According to r2SCAN, the calcium strontium tin oxide CaSrSn$_{2}$O$_{6}$ (#123) (remark: doubtful) has a hole effective mass m$_{h}$* harmonically averaged over directions of 1.039 m_e. According to rSCAN, cubic lithium iodide has an atomic volume of 27 Å3/atom. Experiment gives LiI (Fm-3m) a volume of 27.00 Å³/atom (diffraction). According to PET-OMat-S (machine-learned potential), GaAl$_{5}$P$_{2}$Sb$_{4}$ (#8) has an atomic volume of 27 Å3/atom. At the PET-OMat-S (machine-learned potential) level, the Zr-Cd compound ZrCd$_{3}$ (#221) (remark: without LO-TO splitting) shows a maximum zone-center phonon frequency (no LO-TO splitting) of 157 cm-1. At the SevenNet-l3i5 (machine-learned potential) level, In2AsSb (P3m1) shows an atomic volume of 33 Å3/atom. According to SCAN, tetragonal Zr$_{2}$Fe (+1.5% strain applied along the [100] axis) has an electronic DOS in a window of about ±0.2 eV centered on the Fermi energy of 0.855 states/eV per atom. According to PBEsol, the copper manganese antimonide CuMnSb (#119) has an E$_{f}$ of 0.1 eV atom⁻¹. At the PBE+D3(BJ) level, PtSSe (#156) (ordering with P3m1 symmetry, 38% of pairs unlike) shows a relative energy vs. the P3m1 ordering with 25% heteroatomic pairs of 2.785 meV/atom. At the LDA level, gallium(III) phosphide (#166) (at p = 4 GPa) (remark: doubtful) shows an average electronic part of the relative permittivity of 12.22 and a n$_{avg}$ (long-wavelength limit, mean over directions) of 3.496. When GaP (F-43m) at ambient pressure is measured, the electronic permittivity is 9.07 and the refractive index is 3.2 (optical region). At the r2SCAN+rVV10 level, the sodium copper palladium fluoride Na$_{4}$CuPdF$_{8}$ (#2) (+1.6% (100) biaxial strain) shows a total magnetic moment per atom of 0.1 μB per atom. According to optB88-vdW, W2Se3Te (P3m1) has an atomic volume of 23 Å3/atom. According to MACE-MPA-0 (machine-learned potential), the titanium tantalum carbide TiTaC$_{2}$ (#59) (+2.4% strain along the [100] axis, no transverse cell relaxation) (remark: without LO-TO splitting) has a maximum zone-center phonon frequency (no LO-TO splitting) of 648 cm-1. At the PBE level, the Tm-Co-Ga compound Tm$_{6}$Co$_{2}$Ga (#71) shows an E$_{f}$ of -0.3 eV atom⁻¹. At the CHGNet 0.3.0 (machine-learned potential) level, ZrSi$_{2}$O$_{6}$ (#21) shows an atomic volume of 18 Å3/atom. According to PET-OMat-S+D3(BJ) (machine-learned potential), WMo3S5Se3 (Pm) (+2% uniaxial strain along [010]) has a strain-induced change in total energy of 4.058 meV/atom and an applied uniaxial stress (σ > 0 for tension) of 3.441 GPa. At the MACE-MPA-0 (machine-learned potential) level, NbSi$_{6}$C$_{7}$ (#160) shows an atomic volume of 11 Å3/atom. At the PBE+D3(BJ) level, ordered AlSe$_{0.5}$S$_{0.5}$ (#160) shows an electron effective mass of 0.46 m_e. At the PET-OMat-S (machine-learned potential) level, RuCo2Ni (P-6m2) shows a wavenumber of the lowest-lying optical phonon at the Brillouin zone centre (negative if imaginary) of 115.1 cm-1. According to PBE, CoAgSi2 (Pmn21) has an E$_{f}$ of 0.0 eV atom⁻¹. At the PBEsol level, MgY (P-6m2) shows a density of 3.441 g/cm^3, a mean NN distance of 3.303 Å, a lattice parameter a of 3.397 Å, a unit cell dimension c of 16.40 Å and a shortest interatomic distance involving Mg of 3.211 Å. According to PBE+D3(BJ), W3MoSe4Te4 (Cm) (-0.8% biaxial strain in the (100) plane) has a strain-induced change in total energy of 1.916 meV/atom and a direction-averaged in-plane stress σ$_{ip}$ (positive for tension) of -1.597 GPa. At the PBE level, ordered AlP$_{0.25}$As$_{0.75}$ (#38) (+0.75% (001) biaxial strain) shows a strain-induced change in total energy of 0.842 meV/atom and a direction-averaged in-plane stress σ$_{ip}$ (positive for tension) of 0.811 GPa. According to rSCAN, the cesium rubidium lead chloride CsRbPbCl$_{6}$ (#216) (remark: doubtful) has a hole effective mass m$_{h}$* harmonically averaged over directions of 1.535 m_e. According to CHGNet 0.3.0 (machine-learned potential), In6WO12 (R-3) (+1% uniaxial strain along [11-20]) has an atomic volume of 13 Å3/atom. As measured, unstrained In6WO12 (R-3) has a volume of 12.19 Å³/atom (diffraction). At the LAK level, LiNbO3 (Pm-3m) shows an atomic volume of 12 Å3/atom. Experiment gives LiNbO3 (R3c) a volume of 10.55 Å³/atom (diffraction). According to r2SCAN, CaMg3 (Fm-3m) has an E$_{f}$ of -0.1 eV atom⁻¹. At the rev-vdW-DF2 level, Ga2B2N3P (Pmm2) (at 2 GPa) shows an atomic volume of 13 Å3/atom. At the HSE06 level, the yttrium aluminum carbide YAl$_{3}$C$_{3}$ (#194) shows a calculated band gap of 0.6 eV. At the PBEsol level, Ruddlesden–Popper Sr$_{4}$Ti$_{3}$O$_{10}$ (+1.6% strain applied along the [100] axis) (remark: doubtful) shows a hole effective mass m$_{h}$* harmonically averaged over directions of 1.488 m_e. At the PET-MAD-S 1.6+D3(BJ) (machine-learned potential) level, BiSb$_{3}$SeTe$_{5}$ (#160) (-1.5% strain applied along the [1$\bar{1}$00] axis) shows a strain-induced change in total energy of 1.001 meV/atom and an applied uniaxial stress (σ > 0 for tension) of -0.705 GPa. At the PET-OMat-S (machine-learned potential) level, WV3O8 (Pmmm) (+6.75% shear strain between [010] and [001]) (remark: doubtful: it relaxed to a cell whose proportions differ from the given one's by over 8%) shows a strain-induced change in total energy of 7.795 meV/atom and a τ$_{shear}$ of 3.362 GPa. According to SevenNet-l3i5+D3(BJ) (machine-learned potential), the gallium bismuth oxide GaBiO$_{4}$ (#152) (ε$_{biax}$ = +3% in the (0001) plane, all other strains zero) has a strain-induced change in total energy of 2.586 meV/atom and a direction-averaged in-plane stress σ$_{ip}$ (positive for tension) of 0.848 GPa.